Calculated properties

cubic SnP$_2$ (Pa$\bar{3}$, No. 205) / r2SCAN meta-GGA / atomic volume 21.1 Å³ per atom
cubic Li$_3$Te (Pm$\bar{3}$m, No. 221) / r2SCAN meta-GGA / atomic volume 18.3 Å³ per atom
MgSbS2Br (C2/m) / SCAN / atomic volume 23.5 Å³ per atom
GaPOSe3 (P1) / MACE-MPA-0 (machine-learned potential) / atomic volume 25.3 Å³ per atom
NaLi2PBr6 (R-3) / PET-OMat-S (machine-learned potential) / atomic volume 27.3 Å³ per atom
rhombohedral graphite (carbon) (R$\bar{3}$m, No. 166), -1.2% isotropic strain within the (0001) plane / DFT-LDA / atomic volume 8.4 Å³ per atom [lab value: unstrained C (R-3m): volume 8.74 Å³/atom (diffraction)]
rhombohedral ordered Cd$_{0.2}$Hg$_{0.6}$Zn$_{0.2}$Se (R3m, No. 160) / DFT (PBEsol) / atomic volume 27.4 Å³ per atom
Cd2SnO4 (C2/m) / SevenNet-l3i5+D3(BJ) (machine-learned potential) / atomic volume 13.6 Å³ per atom [lab value: Cd2SnO4 (Pbam): volume 12.51 Å³/atom (diffraction)]
orthorhombic CuLiS (Cmcm, No. 63) / HSE12s / atomic volume 14.9 Å³ per atom
Zr4NiSi (I422) / DFT (PBEsol) / atomic volume 18.2 Å³ per atom
rhombohedral ZrIn$_2$N$_2$ (R$\bar{3}$m, No. 166) / rVV10 / atomic volume 18.3 Å³ per atom
rhombohedral BiLaSr$_2$O$_6$ (R$\bar{3}$, No. 148) / HISS / atomic volume 15.8 Å³ per atom
PtAg3 (P63/mmc) / r2SCAN meta-GGA / atomic volume 16.7 Å³ per atom
tetragonal Ca$_4$AsSe$_2$Cl (I4/mmm, No. 139) / r2SCAN meta-GGA / atomic volume 26.1 Å³ per atom
CsRb2Au3Bi2 (R-3m) / optPBE-vdW / atomic volume 36.4 Å³ per atom
tetragonal LiGaTe$_2$ (lithium gallium ditelluride) (P$\bar{4}$m2, No. 115) / DFT (PBEsol) / atomic volume 28.9 Å³ per atom
tetragonal Ga$_6$PAs$_5$ (P$\bar{4}$m2, No. 115) / r2SCAN meta-GGA / atomic volume 22.3 Å³ per atom
tetragonal ordered WGe$_{0.5}$Si$_{1.5}$ (P4/nmm, No. 129) / DFT (PBEsol) / atomic volume 13.7 Å³ per atom
SrCd2AgZn (Fmm2) / DFT (PBEsol) / atomic volume 23.2 Å³ per atom
tetragonal AuZr$_4$ (I4/mmm, No. 139) / EAM (force field) / atomic volume 22.7 Å³ per atom
trigonal BSe (boron monoselenide) (P$\bar{3}$m1, No. 164) / r2SCAN+D3(BJ) / atomic volume 16.4 Å³ per atom
cubic SrGeF$_6$ (strontium hexafluorogermanate) (Fm$\bar{3}$m, No. 225), -2.4% isotropic strain within the (111) plane / HSE06 hybrid DFT / atomic volume 18.4 Å³ per atom
tetragonal ZrHfSi (P4/nmm, No. 129) / HISS / atomic volume 19.2 Å³ per atom
orthorhombic MoV$_2$O$_8$ (Cmm2, No. 35) / DFT (PBEsol) / atomic volume 12.9 Å³ per atom [lab value: volume 13.18 Å³/atom (diffraction)]